First-principles data

1. ZrSi2Ge (I4/mmm): DFT-PBEsol volume 16 Å³ per atom
2. Ag2CdSnSe4 (I-42m): optB86b-vdW volume 28 Å³ per atom
3. VRu2Zn (P4/mmm, No. 123), -0.5% uniaxial deformation along [110]: HSE03 volume 13 Å³ per atom
4. ZrTiPt2Si2 (P-4m2), -0.8% biaxial strain in the (100) plane: MS1 volume 18 Å³ per atom
5. Cd5S2Te3 (Imm2): DFT-r2SCAN volume 31 Å³ per atom
6. MgCu4P2 (P42/mnm, No. 136), -1.6% isotropic strain within the (001) plane: DFT-r2SCAN volume 13 Å³ per atom
7. stannite Cu2MnSnS4 (I-42m), +0.5% biaxial strain in the (110) plane: DFT-r2SCAN volume 20 Å³ per atom
8. TiMnIrSn (F-43m, No. 216): PET-OMat-S (machine-learned potential) volume 15 Å³ per atom
9. BaSrLaRuO6 (R3, No. 146): DFT-PBEsol (remark: not the ground state) volume 15 Å³ per atom
10. RhAl7 (P4/mmm, No. 123): DFT-r2SCAN volume 15 Å³ per atom
11. WRh3 (P63/mmc): HISS volume 14 Å³ per atom; vs experimental value: volume = 14.00 Å³/atom (diffraction)
12. pyrophyllite dehydroxylate (Al2Si4O11), -0.75% uniaxial deformation along [010]: SevenNet-l3i5+D3(BJ) (machine-learned potential) volume 13 Å³ per atom; vs experimental value: unstrained Al2Si4O11 (P-1): volume = 13.06 Å³/atom (diffraction)
13. Fe7Ni (Im-3m, No. 229): DFT-PBEsol volume 11 Å³ per atom
14. Hf2Ta3MoC6 (P-3m1, No. 164): MS1 volume 11 Å³ per atom
15. IrPS (P213, No. 198), +3.6% uniaxial deformation along [001]: HSE03 volume 15 Å³ per atom
16. Na2CdZn3AlGaTe8 (P1, No. 1): DFT-r2SCAN volume 32 Å³ per atom
17. ordered Sn0.6Ge0.4 (Imm2, No. 44), pressurized to 2 GPa: DFT-HSE06 volume 29 Å³ per atom
18. Co2Si2Ge (P-3m1): SCAN volume 12 Å³ per atom
19. MgZr3N (Pmmm, No. 47), -2.4% isotropic strain within the (100) plane: r²SCAN+SOC volume 18 Å³ per atom
20. Pb4MgS5 (R-3m, No. 166): PET-MAD-S 1.6 (machine-learned potential) volume 25 Å³ per atom
21. ordered Ge0.5Si0.5O2 (I-4, No. 82): rigid-ion Morse (force field) (remark: doubtful) volume 19 Å³ per atom
22. YTaN2O (Ima2, No. 46): MACE-MPA-0 (machine-learned potential) volume 13 Å³ per atom
23. Rb2PdCl2FBr (Amm2, No. 38): DFT-PBEsol volume 29 Å³ per atom
24. SrRuTeO6 (P312, No. 149), pressurized to 5 GPa: vdW-DF2 volume 14 Å³ per atom